DFT results

| crystal | space group | case | method | remark | volume [Å3/atom] | experimental value |
|---|---|---|---|---|---|---|
| Ti2HfMoC4 | C2/m | -0.75% biaxial strain in the (001) plane | r²SCAN | - | 10.6 | - |
| In5Al2N3P4 | R3m | - | PBEsol | - | 19.5 | - |
| tetragonal PtPd₆Cd | P4/mmm, #123 | - | PET-OMat-S (machine-learned potential) | - | 15.8 | - |
| cubic ZrPd₂Ga | Fm-3m, #225 | - | SOGGA | - | 16.0 | - |
| monoclinic NiWO₄ (nickel tungstate) | P2/c, #13 | - | PBEsol | not the ground state | 10.4 | volume 10.65 Å³/atom (diffraction) |
| C6H21GaN3P | Cc | - | rVV10 | - | 8.9 | - |
| Ta3Sn | Pm-3n | - | HSE06 | - | 18.5 | volume 18.36 Å³/atom (diffraction) |
| monoclinic HfSe₃ (hafnium triselenide) | P2₁/m, #11 | ε_[100] = +2%, uniaxial | r²SCAN+D3(BJ) | - | 23.8 | - |
| orthorhombic NiAg₈In₅ | Amm2, #38 | (001) plane strained biaxially by -0.5% | r²SCAN | - | 18.5 | - |
| Cs2NaScCl6 double perovskite | Fm-3m | -1% biaxial strain in the (001) plane | PET-MAD-S 1.6 (machine-learned potential) | - | 28.5 | - |
| monoclinic Si₅Ge₆C | Pm, #6 | at 1.5 GPa | GFN1-xTB (tight binding) | - | 20.9 | - |
| tetragonal Ni₄GaSn₂Sb | I4/mmm, #139 | - | PBEsol | - | 16.6 | - |
| rhombohedral Mg₂ZrAu₂Ga₂ | R-3m, #166 | - | PET-MAD-S 1.6 (machine-learned potential) | - | 18.6 | - |
| monoclinic Na₂MgZrSeS₃ | C2/m, #12 | C2/m site ordering, fraction of unlike pairs = 50% | HSE06 | - | 20.9 | - |
| triclinic Ta₂V₂CrRh | P-1, #2 | - | PET-OMat-S (machine-learned potential) | - | 14.9 | - |
| triclinic Li₂SnI₄ | P-1, #2 | ordered variant in C2/m | PET-OMAD-S+D3(BJ) (machine-learned potential) | - | 30.1 | - |
| niobium tin carbide MAX phase | P6₃/mmc, #194 | - | PET-OMat-S (machine-learned potential) | - | 16.1 | - |
| cubic W₃Au | Pm-3n, #223 | ε_[111] = -1.6%, uniaxial | SevenNet-l3i5 (machine-learned potential) | - | 16.5 | - |
| Sr2CdPd4Sb3 | P-4m2 | - | r²SCAN | - | 23.1 | - |
| L21 TiCo₂Al | - | - | TM | - | 12.1 | - |
| monoclinic AuSn₄InSb₄ | P2, #3 | at 6 GPa | PET-OMAD-S (machine-learned potential) | - | 24.3 | - |
| cubic Mn₄FeRu₃Ni₄Ga₄ | P-43m, #215 | ε_[111] = -0.75%, uniaxial | r²SCAN | - | 12.4 | - |
| orthorhombic ordered In₀.₇₅Ga₀.₂₅As₀.₅Sb₀.₅ | Pmm2, #25 | - | GAM | - | 33.0 | - |
| trigonal BaIrRhO₆ | P312, #149 | - | MACE-MPA-0 (machine-learned potential) | - | 15.8 | - |